Computed values

Li2CrOF5 (Cm), on the lattice of Li2MoOF5 by AM05 → net moment 0.11 μB per atom
Er2Ni2Al (Immm) by DFT (PBEsol) → net moment 1.01 μB per atom
NiSn (P6_3/mmc), lattice parameters set to AuSn values by hybrid DFT (HSE06) → net moment 0.10 μB per atom
TiZrVSe6 (R3), lattice parameters set to TiZrSnSe6 values by rVV10 → net moment 0.13 μB per atom
CrCu5 (Cmmm) by DFT (r2SCAN) → net moment 0.00 μB per atom
L12 VPd3, +0.8% (111) biaxial strain by DFT (PBEsol) (remark: not the ground state; doubtful) → net moment 0.30 μB per atom
TiV3O6 (R3) by SOGGA → net moment 0.34 μB per atom
Ta2VCu (P4_2/mmc) by BEEF-vdW → net moment 0.21 μB per atom
CrZrAs2 (P-3m1) by optPBE-vdW → net moment 0.00 μB per atom
V2TiO5 (Cmcm), lattice parameters set to Al2TiO5 values by DFT (r2SCAN) → net moment 0.50 μB per atom
Ti3Mn2Fe (P4/mmm) by optB88-vdW → net moment 0.15 μB per atom
Sc2TiInO (P4/mmm), lattice parameters set to Sc2TiAlO values by TM → net moment 0.09 μB per atom
FeCo (Amm2) by AM05 (remark: doubtful: the cells may be in different spin or electronic states, so their differences needn't come from the stated change) → net moment 0.00 μB per atom [expt.: FeCo (Pm-3m): saturation moment per atom = 2.42 μB (ordered alloy)]
Ca2Co3Zn (R-3m) by hybrid DFT (HSE06) → net moment 0.84 μB per atom
CrRh4 (I4/m), -0.5% strain applied along the [100] axis by MGGAC → net moment 0.35 μB per atom
BaSrCaFeO5 (Imm2) by PBEsol+SOC (remark: doubtful) → net moment 0.30 μB per atom
La2GaFeO6 (R-3) by hybrid DFT (HSE06) (remark: not the ground state) → net moment 0.50 μB per atom
IrNi (P4/mmm), lattice parameters set to IrRh values by hybrid DFT (HSE06) → net moment 1.05 μB per atom
Sc2CoIn (Cmmm) by DFT-LDA → net moment 0.10 μB per atom
CrCuTe4 (P2/m) by DFT (r2SCAN) → net moment 0.49 μB per atom
HfTi2Cu3 (P-3m1) by DFT-LDA → net moment 0.26 μB per atom
TiAgF6 (P-1), +1% (001) biaxial strain by hybrid DFT (HSE06) → net moment 0.12 μB per atom
Co4Pt2Ni2Al3Si (Fmm2) by DFT (PBEsol) (remark: doubtful) → net moment 0.14 μB per atom
full-Heusler Co2MnGa, +1.6% strain applied along the [110] axis by HSE12 → net moment 1.93 μB per atom [expt.: unstrained Co2MnGa (L21 full Heusler, Fm-3m): saturation moment per atom = 1 μB (single crystal, SQUID magnetometry)]